Simulation summary

Pt1 Si2 in Fm-3m by revTPSS → ΔE_f -0.43 eV per atom
Al1 As3 In3 Sb1 in R3m by DFT (PBEsol) → average volume per atom 28.4 Å^3/atom
C1 Hf2 N3 Ti2 in Pmmm by OFR2 → average volume per atom 10.7 Å^3/atom
Ba3 Y1 in Fm-3m by WC → average volume per atom 45.1 Å^3/atom
As1 Mg5 P7 in Cm by PET-OMat-S (machine-learned potential) (remark: without LO-TO splitting) → top zone-centre optical mode 477 cm-1
Ge2 S3 in R-3, uniaxially strained by -2% along [0001] by r2SCAN+rVV10 → average volume per atom 20.9 Å^3/atom
Cs2Au2Te5Se in C2 by vdW-DF-cx (remark: doubtful: it includes the strain energy of another functional's geometry) → excess enthalpy over a mechanical mixture of C2/c CsAuSe3 and C2/c CsAuTe3 4.458 meV per atom
Br1 Cl3 Mg2 in Pmm2 by PET-OMat-S+D3(BJ) (machine-learned potential) → average volume per atom 27.1 Å^3/atom
Cu2 In1 S4 Si1 in I-42m by DFT (PBEsol) → ΔE_f -0.45 eV per atom
Hf2CuIr in Fm-3m by DFT-LDA → theoretical E_gap 0.00 eV
TaS2H in R3m by r2SCAN+D3(BJ) → lattice constant a 3.324 Å, unit-cell parameter c 18.83 Å, D_calc 6.804 g/cc, ⟨d_NN⟩ 2.216 Å
As1 In3 P2 in Imm2 by HSE06 hybrid DFT → theoretical lowest direct bandgap 1.015 eV
Cr1 Mg1 O4 in Cmcm by r2SCAN meta-GGA → lattice constant a 5.498 Å, lattice constant b 8.318 Å, unit-cell parameter c 6.330 Å, D_calc 3.219 g/cc, ⟨d_NN⟩ 1.720 Å, mean Cr–neighbor distance (4 nearest neighbors) 1.657 Å [experimental value: a = 5.497, b = 8.368, c = 6.147 Å (diffraction, on the paper's own axes)]
Au3 Se2 Ta1 Te2 in Cmm2 by DFT (PBEsol) → direction-averaged hole mass m_h (harmonic mean) 0.297 m0, G_VRH 17.85 GPa, Young's modulus E in the Hill approximation 45.48 GPa, ν_VRH 0.274, longitudinal wave speed c_L in a polycrystal 2.570 km/s
Au1 Zn1 Zr2 in Pmm2 by r2SCAN meta-GGA → lattice constant a 3.078 Å, lattice constant b 4.841 Å, unit-cell parameter c 5.110 Å, D_calc 9.700 g/cc, ⟨d_NN⟩ 2.885 Å
Hf1 O6 Sn2 in P-31m, uniaxially strained by +1.2% along [0001] by HSE06 hybrid DFT → average volume per atom 12.1 Å^3/atom
alpha-Li3BN2, at 10 gigapascals by DFT-LDA (remark: without LO-TO splitting) → top zone-centre optical mode 1807 cm-1
VHfCN in I-4m2 by DFT (PBEsol) (remark: without LO-TO splitting) → top zone-centre optical mode 742 cm-1
Au1 Cu1 Y1 in I4mm by r2SCAN meta-GGA → DOS near E_F (about ±0.2 eV) 0.354 states/eV per atom, average electron speed at the Fermi level 6.448 10⁵ m/s, ħω_p (directional average) 4.790 eV, ab-plane unscreened plasma frequency 4.871 eV, Drude plasma frequency for light polarized along c 4.625 eV, direction-averaged resistivity scaling figure of merit (ρ_0λ) 15.37 10⁻¹⁶ Ω m²
cubic SnO2 in Pa-3 by PET-MAD-S 1.6 (machine-learned potential) (remark: without LO-TO splitting) → top zone-centre optical mode 662 cm-1 [experimental value: SnO2 (rutile (cassiterite), P42/mnm): highest zone-centre phonon = 773 cm⁻¹ (Raman)]
BaAl2AgSi in I4mm by r2SCAN meta-GGA → ρλ along the c-axis 187.4 10⁻¹⁶ Ω m²
Mg1 Se2 Zn1 in P-4m2 by PET-MAD-S 1.6 (machine-learned potential) → average volume per atom 24.5 Å^3/atom
Cu2 Ga1 Rh1 in P4/mmm, uniaxially strained by +2% along [110] by SevenNet-0 (machine-learned potential) → min. optical phonon freq. at Γ (imag. as negative) 106.2 cm-1
Cd1 Hg5 S4 Se2 in P1 by rVV10 → longitudinal wave speed c_L in a polycrystal 2.511 km/s, polycrystalline shear wave velocity 1.364 km/s, Debye temperature from elastic constants 153.7 K